First-principles data

Co-Fe-Ga compound Co2FeGa (space group #225) / DFT (r2SCAN) / mean atomic volume 11.4 Å³ per atom [measured: volume 11.80 Å³/atom (diffraction)]
lead magnesium sulfide (PbMg2S3) (space group #156) / r2SCAN+rVV10 / mean atomic volume 25.8 Å³ per atom
hafnium cadmium carbide (Hf2CdC) (space group #63) / DFT (r2SCAN) / mean atomic volume 17.0 Å³ per atom
vanadium rhenium selenide (VReSe4) (space group #8), at 4 GPa / r2SCAN+D3(BJ) / mean atomic volume 18.7 Å³ per atom
C3Si2 (space group #44), at 3 GPa / GFN1-xTB (tight binding) / mean atomic volume 10.2 Å³ per atom
Fe-Co-Pd-Mn compound Fe3CoPdMn (space group #156), at 5 GPa / MACE-MPA-0 (machine-learned potential) / mean atomic volume 12.2 Å³ per atom
NaLiZnS2 (space group P3m1), +0.75% biaxial strain in the (0001) plane / hybrid DFT (HSE06) / mean atomic volume 18.6 Å³ per atom
RbTlAg2Te2 (space group P-3m1) / PET-MAD-S 1.6 (machine-learned potential) / mean atomic volume 32.3 Å³ per atom